DFT results

As measured, RbYS2 (R-3m) has a volume of 26.95 Å³/atom (302 K, diffraction).
Q: What does PBEsol give for RbYS2 [R-3m]?
A: The volume per atom is 26.4 Å3/atom.

Q: What does Stillinger-Weber (force field) give for Cd2SeTe [R3m]?
A: The volume per atom is 30.7 Å3/atom.